Li2Ni12As7 [No. 174] by r2SCAN+rVV10 → cell volume per atom 13 Å^3/atom
Cs2LiAlAsP (001) [No. 12] by HSE06, as a correction to r2SCAN+rVV10 → E_vac − E_VBM (HSE06) 1.55 eV, EA (HSE06, most stable surface) -0.63 eV
RbCuZnTe2 [No. 119], H interstitial by the study of a defect (r2SCAN, against HSE06's band edges) → defect formation enthalpy at mid-gap EF under the growth conditions most favourable to the defect 1.93 eV, formation energy of H_i⁺ at the VBM 1.01 eV
Al35N36H3 [P3m1] by DFT (r2SCAN) → B0 199 GPa
Ti3Os2SnO [No. 227] by DFT (r2SCAN) → net magnetic moment μ 0.0 μB per atom
HfPd2Cu [No. 139] by DFT (r2SCAN) → heat of formation -0.6 eV per atom
HfTi2C2Sb2 [No. 166] by DFT (r2SCAN) → net magnetic moment μ 0.0 μB per atom
Hf5As4 [I4/m] by DFT (r2SCAN) → heat of formation -0.8 eV per atom
Mg16GeTe18 [P3] by r2SCAN+rVV10 → cell volume per atom 34 Å^3/atom
Sr2ZrSiO6 (110) [No. 225] by DFT (r2SCAN) → surface energy σ 1.5 J m-2
Nb2MnFeSi2 [P21/m] by DFT (r2SCAN) → cell volume per atom 14 Å^3/atom
LaBiOS2 [No. 129] by G0W0 with spin-orbit coupling → computed band gap Eg 0.8 eV; vs measured: band gap 1.1 eV (layered BiS2-type, ceramic, 300 K, ultraviolet photoemission)
BeSi4O9 [No. 5] by hybrid DFT (HSE06) → HSE06 conduction-band complexity factor 1, me* (HSE06, lightest direction) 0.50 m0, largest principal electron effective mass (HSE06) 0.53 m0, HSE06 minimum direct CB1–CB2 splitting near the CBM 1.51 eV, assured Fermi surface complexity factor for electrons from HSE06 1, assured DOS mass md* for electrons from HSE06 0.51 m0
BiAlWO6 [No. 143] by DFT (r2SCAN) → cell volume per atom 13 Å^3/atom
Zr3SiN [Cmcm] by DFT (r2SCAN) → heat of formation -1.3 eV per atom
Ba8Sr8Y8Al5Si3O37N3 [No. 1] by DFT (r2SCAN) → B0 105 GPa